vdW-DF2 run on Co₆NiPd₂ [C2/m] finished: total magnetic moment per atom = 1.23 μ_B/atom
HSE06 hybrid DFT run on D03 CoFe₃ [Fm-3m] finished: total magnetic moment per atom = 2.49 μ_B/atom [measured: CoFe3 (phase not stated): saturation moment per atom 2.5 μB (approximate peak value of Fe-Co alloys near this composition)]
PBEsol+U run on (001) CoO₄V surface [C2/m], 5.9 Å film finished: total magnetic moment per atom = 0.50 μ_B/atom
vdW-DF-cx run on (010) Ba₂CoN₂ surface [C2/m], 8.4 Å film finished: total magnetic moment per atom = 0.24 μ_B/atom
rMGGAC run on CoH₂O₂ [P-3m1] finished: total magnetic moment per atom = 0.60 μ_B/atom
BEEF-vdW run on RuAgCu2 [P3m1], (11-20) surface, 8.0 Å film finished: total magnetic moment per atom = 0.09 μ_B/atom
TM run on AlGePr [I4₁md] finished: total magnetic moment per atom = 0.75 μ_B/atom [measured: net moment 0.767 μB/atom (along c, at a low temperature, from the magnetisation, on a single crystal)]
optB88-vdW run on perovskite O₃ScV finished: total magnetic moment per atom = 0.40 μ_B/atom
DFT (PBEsol) run on CoPtNi3 [R3m], (11-20) surface, 3.9 Å film finished: total magnetic moment per atom = 0.91 μ_B/atom
DFT (PBEsol) run on Fe2AgS3, (001) film, about 11 Å thick, with Te for the outermost S (remark: doubtful) finished: total magnetic moment per atom = 0.35 μ_B/atom
N12 run on (100) CoIr₂Ru surface [I4/mmm], 5.6 Å film (remark: doubtful: the cells may be in different spin or electronic states, so their differences needn't come from the stated change) finished: total magnetic moment per atom = 0.02 μ_B/atom
MS0 run on SrCrF6 [R-3m], (11-20) surface, 7.1 Å film finished: total magnetic moment per atom = 0.25 μ_B/atom
DFT-LDA run on Br₆K₂V, (111) slab, about 12 Å thick (on the ordered crystal's own axes) finished: total magnetic moment per atom = 0.11 μ_B/atom
WC run on face-centered cubic cobalt finished: total magnetic moment per atom = 1.62 μ_B/atom [measured: saturation moment per atom 1.7 μB (close-packed cubic)]
HSE06+D3(BJ) run on MoNbS₃Se [Cm] finished: total magnetic moment per atom = 0.11 μ_B/atom
DFT (PBEsol) run on (010) BiClMnS₂ surface [Pnma], 7.7 Å film (remark: not the ground state) finished: total magnetic moment per atom = 1.00 μ_B/atom
r2SCAN-L run on Pt₃U [P6₃/mmc] finished: total magnetic moment per atom = 0.44 μ_B/atom
r2SCAN meta-GGA run on CoFe₂Nb₃Ti₆ [Cmmm] finished: total magnetic moment per atom = 0.12 μ_B/atom
WC run on ZrAuCu, (100) film, about 8 Å thick, with Pt for the outermost Au (remark: doubtful) finished: total magnetic moment per atom = 0.01 μ_B/atom
BLYP run on (001) lacunar spinel GeSe₈V₄ surface, 15.1 Å film finished: total magnetic moment per atom = 0.33 μ_B/atom
HSE06 hybrid DFT run on (100) GdKO₃Pd surface [C2/m], 6.3 Å film finished: total magnetic moment per atom = 1.17 μ_B/atom
DFT (PBEsol) run on Ni₄Pd [Immm] finished: total magnetic moment per atom = 0.59 μ_B/atom
r2SCAN meta-GGA run on ordered NbMo₁.₅W₀.₅CrN₂ [I4mm] (remark: doubtful) finished: total magnetic moment per atom = 0.34 μ_B/atom
r2SCAN meta-GGA run on Rh5Ni4 [I4/mmm], (101) surface, 13.2 Å film finished: total magnetic moment per atom = 0.91 μ_B/atom